Simulation summary

We ran DFT-PBEsol on tetragonal Cu₅FBr₄ [No. 139] and found that its cell volume per atom is 17.8 Å³/atom. When MnCoNi4Al4 [P4mm] (+2% biaxial strain in the (001) plane) is calculated with DFT-PBE, the cell volume per atom is 12.3 Å³/atom. We ran DFT (LDA) on cubic LiAg₂Ge [No. 225] and found that its cell volume per atom is 15.2 Å³/atom. Experimentally, it has a volume of 15.82 Å³/atom (diffraction). We ran SevenNet-0 (machine-learned potential) on tetragonal ordered AlSb₀.₅As₀.₅ [No. 115] and found that its cell volume per atom is 26.5 Å³/atom. We ran EAM (force field) on WMoAl10 [P312] (+0.75% uniaxial strain along [1-100]) and found that its cell volume per atom is 17.0 Å³/atom. We ran DFT (LDA) on RuCuAl6 [P-6m2] and found that its cell volume per atom is 14.8 Å³/atom. We ran DFT-PBE on AlB2-type yttrium diboride [No. 191] (biaxially strained by +2% in the (0001) plane) and found that its cell volume per atom is 12.5 Å³/atom. Experimentally, unstrained YB2 (P6/mmm) has a volume of 12.12 Å³/atom (diffraction). We ran PET-OMAD-S (machine-learned potential) on monoclinic BaGa₂As₂ [No. 14] (pressurized to 1.5 GPa) and found that its cell volume per atom is 24.3 Å³/atom. As measured, BaGa2As2 (P21/c) at ambient pressure has a volume of 25.62 Å³/atom (200 K, diffraction).